Calculated properties

PBEsol+D3(BJ) run on InSbSe₂Te in R3m, No. 160 finished: average volume per atom = 25.7 Å³/atom
DFT (PBE) run on ordered Ge₁.₅Si₁.₅N₄ in Imm2, No. 44, ε_biax = -1% in the (001) plane finished: energy difference ΔE with respect to the unstrained lattice = 2.859 meV per atom, average in-plane stress (tensile positive) = -4.805 GPa
DFT (PBE) run on rock-salt indium(III) nitride, ε_biax = +0.75% in the (001) plane (remark: doubtful) finished: mean density of states in a window of roughly ±0.2 eV centred on EF = 0.009 states/eV per atom
DFT (PBEsol) run on chromium monophosphide (CrP) in Fm3̄m, No. 225 finished: net magnetic moment μ = 1.28 μ_B/atom
SevenNet-0 (machine-learned potential) run on In₃Cu₅O₄ in C2/m, No. 12 finished: lowest zone-center optical phonon frequency (negative if imaginary) = -52.02 cm-1
PBEsol+U run on Ni4TiSnO8 in F-43m (remark: not the ground state) finished: maximum local spin moment = 1.667 μ_B
DFT (PBE) run on IrZrP₂ in P4/nmm, No. 129 finished: theoretical density = 8.903 g/cm3, mean distance to the closest neighbouring atom = 2.571 Å, lattice constant a = 3.813 Å, c-axis lattice parameter = 8.860 Å, mean distance between the iridium site and the 8 closest atoms = 2.556 Å
PET-OMAD-S (machine-learned potential) run on ordered Sn₀.₅Si₀.₂₅Ge₀.₂₅Se₂ in P1̄, No. 2, under 4 GPa finished: average volume per atom = 22.4 Å³/atom
SevenNet-l3i5 (machine-learned potential) run on TiHf₂NbO₈ in Cmm2, No. 35 (remark: without LO-TO splitting) finished: highest optical phonon frequency at Γ = 701 cm-1
DFT (PBE) run on ordered Ga₀.₅Al₀.₅N in P3m1, No. 156 (remark: without LO-TO splitting) finished: highest optical phonon frequency at Γ = 752 cm-1
r2SCAN meta-GGA run on BaMnF₅ in P2₁2₁2₁, No. 19 finished: maximum local spin moment = 3.750 μ_B
GFN1-xTB (tight binding) run on ZrSi₅N₈ in F4̄3m, No. 216 finished: average volume per atom = 9.6 Å³/atom
rSCAN run on Sr₂MnO₃Cl in P4/nmm, No. 129, FM ordering finished: mean density of states in a window of roughly ±0.4 eV centred on EF = 0.139 states/eV per atom, DOS spin polarization near EF = 100 %, maximum local spin moment = 3.631 μ_B
DFT (PBEsol) run on B1 niobium(IV) carbide finished: theoretical density = 7.911 g/cm3, mean distance to the closest neighbouring atom = 2.225 Å, lattice constant a = 4.449 Å, mean distance between the niobium site and the 6 closest atoms = 2.225 Å; vs lab value: density = 7900 kg/m³, a = 4.46 Å (fcc)
optB86b-vdW run on PtMn in P4/mmm (remark: doubtful: the run may have ended in a false, metastable or unconverged electronic or spin state) finished: average volume per atom = 14.2 Å³/atom; vs lab value: volume = 14.66 Å³/atom (diffraction)
DFT (PBEsol) run on CoRu in P4/mmm, No. 123 finished: average volume per atom = 11.7 Å³/atom
DFT (PBE) run on ordered Pb₂ZnSe₀.₅Te₂.₅ in Pm, No. 6, under biaxial strain of -2.4% in the (010) plane, other dimensions fixed finished: energy difference ΔE with respect to the unstrained lattice = 6.589 meV per atom, average in-plane stress (tensile positive) = -1.295 GPa
DFT (PBE) run on TiTaO4 in P-4m2 (remark: doubtful: it includes the strain energy of another functional's geometry) finished: formation enthalpy = -2.70 eV atom⁻¹
DFT (PBEsol) run on ordered InP₀.₂₅As₀.₇₅ in Pc, No. 7 finished: mean distance between the indium site and the 4 closest atoms = 2.615 Å
DFT (PBEsol) run on wurtzite gallium(III) antimonide in P6₃mc, No. 186 finished: lowest zone-center optical phonon frequency (negative if imaginary) = 35.37 cm-1
DFT (PBE) run on TiRuNi₂Si₈ in Cmmm, No. 65, under 12 GPa finished: mean density of states in a window of roughly ±0.4 eV centred on EF = 0.288 states/eV per atom
PET-OMAD-S (machine-learned potential) run on TaW₃Si₈ in Cmmm, No. 65 finished: average volume per atom = 13.6 Å³/atom
DFT (PBE) run on ordered Mg₀.₅Zn₀.₅O in P4/mmm, No. 123, +3% strain applied along the [110] axis finished: average volume per atom = 10.1 Å³/atom
DFT (PBEsol) run on Al₂B₂N₃Sb in P3m1, No. 156, under 20 GPa finished: dilatation ΔV/V = -9.591 %